First-principles data

r2SCAN predicts that AlIn2N4Sc (space group P3m1) (remark: without LO-TO splitting) has a top optical phonon of 745 cm⁻¹. PBE predicts that Mg2O3Zn (space group P-6m2) (+2.4% strain along [1-100], no Poisson relaxation) has a static permittivity of 10.4. PBE predicts that Mn2Nb2ScTa (space group Imm2) (-3% (001) biaxial strain) has a density of states within about 0.2 eV of the Fermi level of 0.698 states/eV per atom. MACE-MPA-0 (machine-learned potential) gives Ca2O5Zn3 (space group Immm) (external pressure of 4 GPa) a volume of 11.9 Å³ per atom. r2SCAN predicts that Br6Cs3La (space group Fm-3m) has an energy of formation of -2.21 eV per atom. PBE gives CsCl-type CsI (space group Pm-3m) (external pressure of 4.5 GPa) a theoretical band gap of 3.86 eV. When CsI (Pm-3m) at ambient pressure is measured, the band gap is 6.2 eV. r2SCAN predicts that AlLaO6PbZr (space group F-43m) has an energy of formation of -3.08 eV per atom. PBE predicts that CrMoN2 (space group Pnnm) (remark: doubtful) has a theoretical band gap of 0.00 eV. PBE gives HfSiO4 (space group R-3m) (-1.5% biaxial strain in the (0001) plane) a mean electron mass of 0.66 electron masses. MACE-MPA-0 (machine-learned potential) predicts that As2F12KRb (space group P-1) (+1.6% (001) biaxial strain) has a volume of 17.0 Å³ per atom. HSE06@PBE predicts that a 2D sheet of CaI8Pb3 (+3% in-plane biaxial strain) has a theoretical band gap of 3.32 eV. PBE predicts that CdMg2Te4Zn (space group P1) has an energy of formation of -0.66 eV per atom. r2SCAN predicts that MoO6Re (space group P4/mmm) has a theoretical band gap of 0.00 eV. PBE gives Hf3NbN4 (space group C2/m) (C2/m order with 46% unlike pairs) a density of 12.37 g/cm³, a mean distance to the nearest neighbour of 2.229 Å, a lattice constant a of 11.07 Å, a lattice constant b of 6.416 Å, a lattice constant c of 5.501 Å and a β of the conventional cell of 109.9 °. HSE06@PBE gives HfSe8Zr3 (space group Pmm2) (remark: doubtful: the step to a band edge, which was taken from another method's bands, may not hold here) a theoretical smallest direct gap of 1.335 eV. PET-OMat-S (machine-learned potential) predicts that Chevrel phase LiMo6S8 has an energy of formation of -0.79 eV per atom.